Calculated properties

1. omega-elemental iron: EAM (force field) mean atomic volume 11.8 Å³ per atom; vs measured: Fe (Im-3m): volume 11.73 Å³/atom (diffraction)
2. Ca3Ga2As4 (C2/c): MACE-MPA-0 (machine-learned potential) modulus of rigidity (Hill average) 27.71 GPa, E_VRH 69.74 GPa, Poisson's ratio ν_H in the Hill approximation 0.258, longitudinal wave velocity of the polycrystalline aggregate 4.528 km s⁻¹, shear sound speed (polycrystalline) 2.585 km s⁻¹, Debye temperature from elastic wave velocities 292.9 K